At the DFT-r2SCAN level, Nb5As6 (P-6m2) shows a volume of 18.3 Å³ per atom. At the r2SCAN+rVV10 level, CsBa6Ru2Ir3O18 (C2/m) shows a volume of 15.7 Å³ per atom. At the LAK level, ordered Na1.5Li0.5O (P-1) shows a volume of 13.1 Å³ per atom. According to HSE06+D3, SrLaPTe (R3m) has a volume of 30.5 Å³ per atom. At the DFT-r2SCAN level, PtInSn (P4/nmm) shows a volume of 22.2 Å³ per atom. At the DFT-r2SCAN level, Na7Li (P4/mmm) shows a volume of 35.6 Å³ per atom. At the DFT-r2SCAN level, Pt5Zn2Ge (Pbam) shows a volume of 14.7 Å³ per atom. At the DFT-r2SCAN level, LuScO2 (R-3m) shows a volume of 15.9 Å³ per atom. According to DFT-HSE06, Mg2P2Se6 (C2/m) has a volume of 26.9 Å³ per atom. In experiments on Mg2P2Se6 (R-3), the volume is 23.91 Å³/atom (diffraction). According to DFT-HSE06, LaAuO2 (R-3m) has a volume of 19.3 Å³ per atom. According to r2SCAN+rVV10, NH4Mo6S12·3NH3 (Pm) has a volume of 14.2 Å³ per atom. At the DFT-r2SCAN level, Co3Ni2 (P4132) shows a volume of 10.9 Å³ per atom. According to DFT-HSE06, In5Al7O18 (Cm) has a volume of 11.3 Å³ per atom. At the DFT-r2SCAN level, Nb3GeC2 (P63/mmc) shows a volume of 13.3 Å³ per atom. At the r2SCAN+U level, TaV2O6 (P1) shows a volume of 11.4 Å³ per atom. According to r2SCANh, LiZr2N3 (P-3m1) has a volume of 11.8 Å³ per atom. At the r2SCAN+rVV10 level, BaAuC6 (R-3m) shows a volume of 14.5 Å³ per atom. According to DFT-r2SCAN, BaPd4Si4 (I4/m) has a volume of 18.7 Å³ per atom. According to DFT-r2SCAN, Na3AgMo2O8 (R-3m) has a volume of 13.6 Å³ per atom. According to r2SCAN+rVV10, Cs3K(TeO3)2 (P-1) has a volume of 23.2 Å³ per atom. At the r2SCAN+D4 level, AcC9 (P-3m1) shows a volume of 10.8 Å³ per atom. According to DFT-PBEsol, LuCuS2 (P3m1) has a volume of 18.7 Å³ per atom. In experiments on LuCuS2 (Pnma), the volume is 20.06 Å³/atom (diffraction). According to r2SCAN+rVV10, BaPbZr2S6 (P21/m) has a volume of 24.1 Å³ per atom. According to DFT-r2SCAN, Co8Pt16BP3 (Pmm2) has a volume of 14.2 Å³ per atom. At the r2SCAN+rVV10 level, LiCuMgSiSe4 (I-4) shows a volume of 22.3 Å³ per atom. At the DFT-r2SCAN level, BeGeAs2 (Pna21) shows a volume of 19.8 Å³ per atom. At the r2SCAN+rVV10 level, SnTe (Cmcm) shows a volume of 31.7 Å³ per atom. Measurements on SnTe (Fm-3m) find a volume of 31.55 Å³/atom (diffraction). According to r2SCAN+U, CrNbO4 (Cmmm) has a volume of 10.8 Å³ per atom. At the r2SCAN+rVV10 level, BaAg2GeS4 (I-42m) shows a volume of 23.2 Å³ per atom. When it is measured, the volume is 23.36 Å³/atom (diffraction). At the DFT-HSE06 level, LiAgGaAlS4 (I-4) shows a volume of 20.7 Å³ per atom. According to HSEsol, Na2PaTaO6 (P21/c) has a volume of 12.8 Å³ per atom. At the r2SCAN+rVV10 level, RbBr (Cmcm) shows a volume of 36.5 Å³ per atom. As measured, RbBr (Fm-3m) has a volume of 40.65 Å³/atom (diffraction).